Computed values

ordered Mg0.4Zn0.6O (Imm2, orthorhombic), N incorporated on the O sublattice (next to 3 Mg and 1 Zn), 20% N doping
functional: WC
cell spin magnetic moment: 1 μB
maximum spin magnetic moment on a single atom: 0.776 μB

AlIn2GaP4 (P-42m)
functional: GGA-PBEsol
volume per atom: 22.7 A^3/atom

Ni-Zn-Pt compound Ni3Zn2Pt (C2/m, monoclinic)
functional: PET-OMat-S (machine-learned potential)
volume per atom: 12.5 A^3/atom

Fe-Sn compound Fe3Sn (P63/mmc, hexagonal)
functional: r²SCAN
average DOS within approximately ±0.2 eV of the Fermi level: 0.544 states/eV per atom
spin polarisation near the Fermi level: -27.56 %
maximum spin magnetic moment on a single atom: 2.636 μB
experimental value: ordered moment 2.27 μB (D0_19, for Fe, 77 K)

Ge3SnSi2N8 (R-3m)
functional: GGA-PBEsol
volume per atom: 10.0 A^3/atom

GeSiP2 (Cm)
functional: PBE+D3
remark: doubtful: it includes the strain energy of another functional's geometry
E_f: -0.08 eV atom⁻¹

pyrite-type RuTe2, neutral antisite Ru on the Te sublattice, 24-site supercell, μ_Te at the Te-rich limit
functional: r²SCAN
E_f: 4.61 eV

delafossite AgAlO2 (R-3m), neutral Ag vacancy, 28-atom cell
functional: GGA-PBE
cell spin magnetic moment: 1.001 μB
maximum spin magnetic moment on a single atom: 0.091 μB

CoWP (Pnma), (001) surface, 10.0 Å film
functional: r2SCAN+rVV10
remark: doubtful: it includes the strain energy of another functional's geometry
surface energy σ: 2.89 J m⁻²

monoclinic ZrO2 (P21/c), (001) surface, 5.2 Å film
functional: PBE0@PBE
electron affinity: 2.07 eV
experimental value: ZrO2 (phase not stated): electron affinity 2.07 eV

platinum palladium germanide PtPdGe2 (Pmn21, orthorhombic), (010) surface, 11.4 Å slab
functional: GGA-PBEsol
mean nearest-neighbor separation: 2.488 Å
distance between the top and bottom atomic planes of the slab: 10.53 Å
minimum interatomic distance: 2.459 Å

perovskite NaMgF3 (Pnma, orthorhombic), (001) surface, 10.7 Å slab
functional: GGA-PBEsol
surface energy σ: 0.67 J m⁻²

ordered WSi1.5Ge0.5 (Amm2, orthorhombic), (010) surface, 4.6 Å slab
functional: GGA-PBE
work function φ: 4.64 eV

barium silver titanium selenide BaAg2TiSe4 (I222, orthorhombic), (001) surface, 8.4 Å slab
functional: GGA-PBEsol
electron affinity: 4.36 eV

Ga3AsSb2 (P3m1, trigonal), (11-20) surface, 4.2 Å slab
functional: GGA-PBEsol
surface energy σ: 0.47 J m⁻²

Hf4N3 (I4/mmm)
functional: GGA-PBEsol
average DOS within approximately ±0.2 eV of the Fermi level: 0.438 states/eV per atom

Mo2CSi (P-6m2, hexagonal)
functional: SCAN
average DOS within approximately ±0.4 eV of the Fermi level: 0.440 states/eV per atom

Fe6Co5Ni (Cmmm), (010) surface, 5.9 Å film
functional: GGA-PBEsol
work function φ: 4.98 eV

AlB2P3 (P3m1, trigonal), (11-20) surface, 5.1 Å slab
functional: GGA-PBE
work function φ: 5.34 eV

iron nickel iodide FeNiI4, Te incorporated on the I sublattice (next to 3 Ni) in a sheet, 6.25% Te doping
functional: GGA-PBE
work function φ: 4.83 eV

ordered Cd0.5Zn0.5Se (P3m1, trigonal), (11-20) surface, 6.3 Å slab
functional: GGA-PBE
theoretical E_gap: 1.87 eV
experimental value: bulk Cd0.5Zn0.5Se (alloy, F-43m): band gap 2.1 eV (experimental value quoted from Adachi's 2009 compilation)

B20 PtAl (P213, cubic), (001) surface, 4.9 Å slab
functional: r2SCAN+rVV10
theoretical E_gap: 0.00 eV
experimental value: bulk PtAl (P213): band gap 0 eV (a metal, no gap)

ferroelectric LiTaO3, (11-20) surface, 7.7 Å slab
functional: rVV10
electron affinity: 4.04 eV

willemite-II Si3N4 (I-43d, cubic)
functional: revTPSS
theoretical E_gap: 4.10 eV
experimental value: Si3N4 (γ, spinel, Fd-3m): band gap 5.05 eV (direct)